First-principles data

Q: What does DFT (r2SCAN) give for CdHgSeTe [No. 6] (uniaxial strain ε = -0.8% along [001])?
A: The longest distance from Se to its first shell of neighbours is 2.725 Å and the mean transverse strain is 0.283 %.

Task: estimate the DFT (LDA) result for Ir2NiCuAl4 [No. 65].
Answer: density of states within about 0.2 eV of the Fermi level 0.302 states/eV per atom

Q: What does DFT-PBEsol give for CsRbSeF6 [No. 156] (remark: without LO-TO splitting)?
A: The highest zone-center phonon frequency is 517 cm-1.

Task: estimate the hybrid DFT (HSE06) result for BaTiN2 [No. 129].
Answer: calculated smallest direct gap 1.944 eV

Q: What does DFT-PBEsol give for InAl2NSb2 [No. 44]?
A: The density of states within about 0.2 eV of the Fermi level is 0.103 states/eV per atom, the shear modulus (Hill average) is 31.44 GPa, the Young's modulus (Hill average) is 81.65 GPa, the Poisson's ratio (Hill average) is 0.298, the longitudinal speed of sound in a polycrystal is 4.630 km/s and the transverse speed of sound in a polycrystal is 2.482 km/s.

Q: What does HSE12 give for RuTiAl [No. 107] ([110]–[001] shear strain: +4.5%)?
A: The calculated band gap is 0.00 eV.

Q: What does CAM-B3LYP give for GeSnO4 [No. 47]?
A: The calculated smallest direct gap is 5.851 eV.

Q: What does PET-OMat-S (machine-learned potential) give for VNi6Cd [P4/mmm] (remark: without LO-TO splitting)?
A: The highest zone-center phonon frequency is 285 cm-1.

Q: What does DFT (r2SCAN) give for MoRh6Al [No. 123]?
A: The phonon-limited resistivity at 300 K is 13.9 μΩ cm.

Q: What does DFT (LDA) give for InPSSe3 [No. 1]?
A: The calculated band gap is 1.57 eV.

Task: estimate the hybrid DFT (HSE06) result for Eu4STe3 [C2/m].
Answer: volume 33.8 Å³/atom

Q: What does PET-OMAD-S (machine-learned potential) give for ScZr2Si [No. 119]?
A: The formation energy is -0.42 eV/atom.

Q: What does DFT-PBEsol give for Ba2AgSb [No. 225]?
A: The formation energy is -0.72 eV/atom.

Q: What does DFT (r2SCAN) give for BeCd4SSe4 [No. 44]?
A: The density is 5.253 g/cm³, the mean distance to the nearest neighbour is 2.521 Å, the lattice constant a is 4.089 Å, the lattice constant b is 4.127 Å, the lattice constant c is 30.22 Å and the mean distance from the Be site to its 4 nearest neighbours is 2.304 Å.

Task: estimate the hybrid DFT (HSE06) result for Pt8NiPd [No. 83] (under biaxial strain of +0.8% in the (001) plane).
Answer: density of states within about 0.2 eV of the Fermi level 0.500 states/eV per atom, spin polarisation near the Fermi level -38.49 % and largest spin moment on one atom 1.490 μB

Q: What does DFT (r2SCAN) give for Co2PtNiAlSi [No. 24] (remark: without LO-TO splitting)?
A: The highest zone-center phonon frequency is 431 cm-1.

Task: estimate the DFT-PBEsol result for MgSnTe [F-43m].
Answer: volume 31.4 Å³/atom

Task: estimate the DFT (r2SCAN) result for Ca6Mg3Ag2Au [Cmmm].
Answer: volume 27.7 Å³/atom

Q: What does DFT-PBEsol give for CaZn5S4Se2 [No. 156]?
A: The calculated smallest direct gap is 1.380 eV.

Task: estimate the DFT-PBEsol result for GaAl4N5 [No. 71] (under 9 GPa).
Answer: volume 8.2 Å³/atom

Task: estimate the DFT-PBEsol result for Rb2NbSeCl5 [I4mm] (at 6 GPa) (remark: doubtful).
Answer: mean electronic relative permittivity 5.132 and long-wavelength refractive index (mean over directions) 2.265

Task: estimate the DFT (r2SCAN) result for AlGaN2 [No. 123].
Answer: density 5.850 g/cm³, mean distance to the nearest neighbour 2.068 Å, mean distance from Al to its 6 nearest neighbours 2.068 Å and mean distance from Ga to its 6 nearest neighbours 2.068 Å

Task: estimate the WC result for metacinnabar (HgS).
Answer: volume 25.1 Å³/atom
Experimentally, it has a volume of 25.05 Å³/atom (diffraction).

Q: What does DFT (r2SCAN) give for Rb2MgO2 [Ibam]?
A: The formation energy is -1.83 eV/atom.

Q: What does DFT (r2SCAN) give for PdCoO2 delafossite (under biaxial strain of +1.6% in the (10-10) plane)?
A: The strain normal to the (10-10) plane is -1.287 %.

Q: What does hybrid DFT (HSE06) give for LuCoPO [No. 129] (under biaxial strain of -0.75% in the (001) plane)?
A: The density of states within about 0.2 eV of the Fermi level is 0.141 states/eV per atom, the spin polarisation near the Fermi level is 33.63 %, the largest spin moment on one atom is 0.731 μB, the energy relative to the unstrained cell is 1.315 meV/atom and the mean in-plane stress, positive in tension is -1.829 GPa.

Task: estimate the DD-RSH-CAM result for Ti2Pt2AlSb [No. 122].
Answer: calculated smallest direct gap 1.187 eV

Q: What does PBEsol+SOC give for Fe2Co [I4/mmm] (at 8 GPa)?
A: The density of states within about 0.2 eV of the Fermi level is 0.562 states/eV per atom, the largest spin moment on one atom is 2.583 μB and the largest orbital moment on one atom, in size is 0.066 μB.

Q: What does DFT-PBEsol give for PbCdSSe [No. 156]?
A: The bulk modulus is 49 GPa.

Q: What does DFT (r2SCAN) give for MgGa5 [P-62m]?
A: The volume is 18.2 Å³/atom.

Task: estimate the RPA@r2SCAN result for LiNO2 [No. 44].
Answer: formation energy -0.92 eV/atom
In experiments on LiNO2 (phase not stated), the formation enthalpy is -372.4 kJ/mol (298 K).

Q: What does DFT (r2SCAN) give for K2Li4BiSb [No. 25] (-2.25% strain along [001], no Poisson relaxation)?
A: The energy relative to the unstrained cell is 0.966 meV/atom and the uniaxial stress, positive in tension is -0.492 GPa.